DFT results

HSE06 gives PbHfO$_{3}$ (lead hafnium oxide) (space group R3m, No. 160) (-2.25% biaxial strain parallel to (0001)) a lattice constant a of 5.700 Å, a unit-cell edge length c of 7.381 Å, a D$_{calc}$ of 10.40 g/cc, an average nearest-neighbor distance of 2.093 Å, a smallest first-neighbour distance of lead of 2.445 Å and a longest Pb–X distance (X = first-shell neighbor) of 2.445 Å.

PET-MAD-S 1.6 (machine-learned potential) gives ordered RbNa$_{0.5}$Li$_{0.5}$Se (space group P$\bar{4}$m2, No. 115) a lowest zone-center optical phonon frequency (negative if imaginary) of 57.90 cm-1, a Tr(κ$_{L}$)/3 at 300 K of 1.045 W m⁻¹ K⁻¹, a κ$_{lat}$ ⊥ c at 300 K of 1.148 W m⁻¹ K⁻¹, a lattice contribution to the c-axis thermal conductivity at 300 K of 0.840 W m⁻¹ K⁻¹ and an average lattice thermal conductivity of the isotopically pure crystal at 300 K of 1.051 W m⁻¹ K⁻¹.

mTASK gives Ga$_{2}$Al$_{3}$P$_{2}$Bi$_{3}$ (space group R3m, No. 160) a computed minimum direct band gap of 0.669 eV.

HSE06 gives ordered La$_{3}$Zn$_{2}$Al$_{0.5}$Ga$_{0.5}$ (space group I4/mmm, No. 139) an average DOS within approximately ±0.4 eV of the Fermi level of 0.761 states/eV per atom.

PBEsol predicts that FrLi3S2 (space group P-3m1) (+1% biaxial strain in the (10-10) plane) has a strain-induced change in total energy of 0.237 meV/atom and an avg. in-plane stress (+ = tension) of 0.112 GPa.

PBEsol gives InAlO$_{3}$ (space group R3m, No. 160) ([11$\bar{2}$0] axis strained by +1.5%, remaining dimensions unchanged) a strain-induced change in total energy of 2.041 meV/atom and a uniaxial normal stress (compression negative) of 4.372 GPa.

PBEsol on HSE06 bands+SOC gives Ba$_{2}$AgAs (space group Fm$\bar{3}$m, No. 225) an orientation-averaged electron mobility at 300 K of 605.0 cm²/(V s) and a directionally averaged hole mobility at 300 K of 160.8 cm²/(V s).

r²SCAN+D3(BJ) gives KB$_{2}$AsO$_{6}$ (space group R$\bar{3}$, No. 148) a mean clamped-ion dielectric constant of 2.820, a n$_{∞}$ (orientational average) of 1.679 and a birefringence Δn (n$_{e}$ − n$_{o}$) of -0.198.

r2SCAN gives K$_{2}$AgAs (space group Cmcm, No. 63) a Γ-point frequency of the computational cell's topmost phonon branch of 222.8 cm-1.

PBEsol predicts that wurtzite MgSe (space group P63mc) (+3.6% biaxial strain in the (11-20) plane, other dimensions held) has a strain-induced change in total energy of 20.64 meV/atom and an avg. in-plane stress (+ = tension) of 3.341 GPa.

r2SCAN predicts that Ca$_{2}$Co$_{3}$Au (space group R$\bar{3}$m, No. 166) (+2% biaxial strain parallel to (10$\bar{1}$0)) has an average DOS within approximately ±0.2 eV of the Fermi level of 0.585 states/eV per atom, a spin polarisation of the electronic states near the Fermi level of -57.17 %, a largest atomic spin magnetic moment of 1.714 μB, a strain-induced change in total energy of 6.147 meV/atom and an avg. in-plane stress (+ = tension) of 2.750 GPa.

PBEsol gives NaLuPo$_{2}$ (space group R$\bar{3}$m, No. 166) (remark: doubtful) a mean clamped-ion dielectric constant of 9.513 and a n$_{∞}$ (orientational average) of 3.084.

DD-PBE0 predicts that zinc blende ZnS (+2% biaxial strain in (110), no Poisson relaxation) has a computed minimum direct band gap of 3.128 eV. In experiments on unstrained ZnS (sphalerite, F-43m), the band gap is 3.6 eV.

PET-OMAD-S (machine-learned potential) gives LaW2Si2C (space group P4/mmm) an isotropic shear modulus μ (Hill approximation) of 91.46 GPa, a VRH Young's modulus of 232.8 GPa, a C$_{11}$ of 380.3 GPa, a C$_{12}$ of 85.31 GPa, a C$_{13}$ of 93.17 GPa and a C$_{33}$ of 254.5 GPa.

TM gives IrB$_{4}$ (space group R$\bar{3}$m, No. 166) an average DOS within approximately ±0.2 eV of the Fermi level of 0.421 states/eV per atom.

LDA predicts that MgCdZn2Te4 (space group R3m) has a conduction-band effective mass of 0.09 m₀.

WC gives WCoCuAl (space group P4mm, No. 99) a mean atomic volume of 12.7 A^3/atom.

LDA gives ordered MgS$_{0.25}$Te$_{0.75}$ (space group Pmn2$_{1}$, No. 31) a mean atomic volume of 29.5 A^3/atom.

LDA gives wurtzite gallium monophosphide (space group P6$_{3}$mc, No. 186) (+0.5% biaxial strain parallel to (11$\bar{2}$0)) a strain-induced change in total energy of 0.610 meV/atom and an avg. in-plane stress (+ = tension) of 0.981 GPa.

HSE06 gives Ba$_{3}$La (space group Pmm2, No. 25) (same cell size and shape as Ba$_{3}$Sr) a computed E$_{g}$ of 0.00 eV.

r2SCAN gives orthorhombic nickel monogermanide (space group Pnma, No. 62) ([010] axis strained uniaxially by -3%) a lattice constant a of 5.378 Å, a lattice parameter b of 3.361 Å, a unit-cell edge length c of 5.852 Å, a D$_{calc}$ of 8.247 g/cc, an average nearest-neighbor distance of 2.326 Å and a smallest first-neighbour distance of nickel of 2.326 Å. Experiment gives NiGe (Pnma) a = 5.381, b = 3.428, c = 5.811 Å (diffraction, on the paper's own axes).

PBEsol predicts that Mg$_{5}$Zr$_{3}$ (space group I4/mmm, No. 139) has a bulk modulus of 62 GPa.

HSE06 predicts that Rb2PdF2I2 (space group Pmm2) has a computed E$_{g}$ of 1.72 eV.

r2SCAN predicts that Pt$_{2}$B (space group P6$_{3}$/mmc, No. 194) has an average DOS within approximately ±0.2 eV of the Fermi level of 0.541 states/eV per atom, a ħω_p (directional average) of 5.993 eV, an in-plane Drude plasma frequency of 6.134 eV, an ω$_{p}$ ∥ c of 5.702 eV, a ρ × λ (directional average) of 8.454 10⁻¹⁶ Ω m² and a bulk resistivity × MFP, basal plane of 7.899 10⁻¹⁶ Ω m².